First-principles data

| Crystal | Symmetry | System | experiment | Method | Volume [Å³ per atom] |
|---|---|---|---|---|---|
| monoclinic Zn2HgCd3Te6 | Cm | - | - | PET-MAD-S 1.6 (machine-learned potential) | 32.9 |
| monoclinic Be2Si2P3Sb | C2 | - | - | DFT (PBEsol) | 18.2 |
| trigonal selenium | P3_121 | -2.25% biaxial strain parallel to (10-10) | unstrained Se (P3121): volume = 27.26 Å³/atom (diffraction) | r2SCAN+D4 | 27.4 |
| orthorhombic ScGe2TaO6 | Amm2 | - | - | r2SCAN meta-GGA | 13.4 |
| trigonal WTiSSe3 | P3m1 | - | - | BEEF-vdW | 22.5 |
| HfCu2 | P6/mmm | - | - | r2SCAN meta-GGA | 14.8 |
| tetragonal In4MgAgLa | P4/mmm | - | - | SOGGA | 24.3 |
| orthorhombic NiIrMo2 | Pmmm | - | - | DFT-LDA | 13.5 |